First-principles data

crystal, symmetry, measured, method, remark, result
monoclinic BiTaO4, P2/c, -, r2SCAN, without LO-TO splitting, highest phonon wavenumber at q = 0 (without LO–TO splitting) 760 cm-1
trigonal Sn2Sb2Te5, P-3m1, -, r2SCAN+rVV10 with independent particles and r2SCAN+rVV10's gap, -, ε_∞ (IPA) 48.73; variation of the optical absorption onset with polarisation 0.07 eV
tetragonal Ta4NiSi, P4/mcc, -, r2SCAN, -, enthalpy of formation -0.44 eV/atom
AcPd, Cmcm, -, isotropic Eliashberg theory in PBEsol, -, isotropic Migdal–Eliashberg critical temperature 0.0 K
orthorhombic CuTa2Se5, Cmcm, -, "r2SCAN+rVV10, from the Fermi surface", -, average plasma frequency ω_p 2.66 eV
rhombohedral LiBiSe2, R-3m, -, r2SCAN, -, ε(0) 140.7
orthorhombic LiMg3SiAs, Pmm2, -, HSE06, -, magnetization M 0.00 μB per atom
monoclinic LiZn2GaO4, Pc, -, HSE06, -, computed smallest direct gap 3.74 eV
monoclinic Na2ZnGeS4, C2, -, PBEsol, -, density 2.91 g/cm³
monoclinic Li2PdO3, C2/m, -, r2SCAN, -, volume per atom 9.0 Å³ per atom
Tl3NbO4, I-43m, -, r2SCAN, -, density 7.93 g/cm³; signed distance to the hull of all other phases (positive above) 106 meV per atom; atomization energy per atom 4.62 eV/atom
2H-PbI2, -, volume = 41.79 Å³/atom (diffraction), vdW-DF3-opt2, -, volume per atom 41.8 Å³ per atom
CsICl2, R-3m, density = 3.86 g/cm³, rev-vdW-DF2, -, density 3.96 g/cm³; signed distance to the hull of all other phases (positive above) -47 meV per atom
RbFeSe2, I-42d, -, r2SCAN+rVV10, -, enthalpy of formation -0.84 eV/atom
Na3MnO4F2, C2, -, r2SCAN+rVV10, -, magnetization M 0.00 μB per atom
CuBO2 delafossite, -, -, r2SCAN, -, magnetization M 0.00 μB per atom